Computed values

Nb7Pd4Pt12Au4 in C2/m; r²SCAN; atomic volume 15.9 Å³/atom
PbCo7F16 in I422, no. 97; r²SCAN+U; atomic volume 11.4 Å³/atom
ordered BaSn0.5Ge0.5O3 in Fm-3m, no. 225; r²SCAN; atomic volume 13.0 Å³/atom
MgTe in Fm-3m, no. 225, ISPIN = 1; r²SCAN+rVV10; atomic volume 26.0 Å³/atom [measured: MgTe (P63mc): volume 33.00 Å³/atom (diffraction)]
Pd2GaO6 in P42/mnm; r²SCAN; atomic volume 10.4 Å³/atom
In2Ta4O11 in R-3c; r²SCAN; atomic volume 12.6 Å³/atom
Mg2IrGa in P63/mmc, no. 194; r²SCAN; atomic volume 17.4 Å³/atom
Sc3Pd20Ge6 in Fm-3m, no. 225; r²SCAN; atomic volume 15.9 Å³/atom
TaNb2AuC2S in R3m; r²SCAN; atomic volume 14.3 Å³/atom
GdY7Si8O28 in P2, no. 3; r²SCAN; atomic volume 13.1 Å³/atom
Zr7SnO16 in P-1; r²SCAN; atomic volume 11.8 Å³/atom
CsHf3Sb2 in P-3m1, no. 164; r²SCAN+rVV10; atomic volume 33.2 Å³/atom
RaSi5PN9 in Pmn21; r²SCAN; atomic volume 11.9 Å³/atom
LaYTiO5 in P21/m, no. 11; r²SCAN; atomic volume 14.4 Å³/atom
PtRh2S4 in C2/m, no. 12; r²SCAN+rVV10; atomic volume 16.3 Å³/atom
ordered In0.5Al0.5S in C2/c, no. 15; r²SCAN; atomic volume 25.4 Å³/atom
Li3Ir in P-6m2, no. 187; r²SCAN+rVV10; atomic volume 15.1 Å³/atom
Zn2(NH2)F3 in Cmcm, no. 63; r²SCAN; atomic volume 12.6 Å³/atom
Hg2Ta2O7 in Fd-3m; r²SCAN; atomic volume 13.1 Å³/atom
CdTa3S6 in P6322, no. 182; r²SCAN; atomic volume 19.7 Å³/atom
NaBa5As2O in I4/mcm, no. 140; r²SCAN+rVV10; atomic volume 37.6 Å³/atom
MgInGaTe4 in I-4, no. 82; r²SCAN+rVV10; atomic volume 33.3 Å³/atom
Zn8Be8Ge15OsN32 in P-4; B3LYP; atomic volume 10.6 Å³/atom
CaYMgTaO6 in Pc, no. 7; r²SCAN; atomic volume 11.8 Å³/atom